Computed values

Calculations on BFCl$_{2}$ (#63) with r2SCAN+D3(BJ) yield a volume per atom of 22.1 Å³/atom. With r2SCAN-L, we obtain for LaAg$_{2}$GeSi (#107) (+2.4% biaxial strain in the (001) plane) a volume per atom of 21.0 Å³/atom. Calculations on Be$_{2}$PbS$_{3}$ (#164) with PBEsol yield a volume per atom of 15.9 Å³/atom. Calculations on Na$_{4}$Cl$_{3}$Br (#221) with r²SCAN yield a volume per atom of 23.2 Å³/atom. With HSE06, we obtain for LiSe$_{8}$ (#5) a volume per atom of 29.1 Å³/atom. With HSE06, we obtain for Li$_{3}$Rh$_{6}$SiGe$_{2}$ (#71) a volume per atom of 12.2 Å³/atom. Calculations on Hg2SnGeAs3P (P1) with PET-MAD-S 1.6 (machine-learned potential) yield a volume per atom of 26.1 Å³/atom. Calculations on CaO$_{2}$ (#63) with PET-MAD-S 1.6 (machine-learned potential) yield a volume per atom of 14.0 Å³/atom. Calculations on KLa$_{2}$FeO$_{6}$ (#148) with r²SCAN yield a volume per atom of 14.1 Å³/atom. With PET-OMat-S (machine-learned potential), we obtain for Mo$_{2}$Ag$_{2}$Cu (#107) (at 8 GPa) a volume per atom of 14.8 Å³/atom. Calculations on AgCuO2 (Pmmm) with WC yield a volume per atom of 12.6 Å³/atom. Experimentally, AgCuO2 (R-3m) has a volume of 12.39 Å³/atom (diffraction). With rVV10, we obtain for Sn$_{2}$Te$_{3}$ (#166) a volume per atom of 33.3 Å³/atom.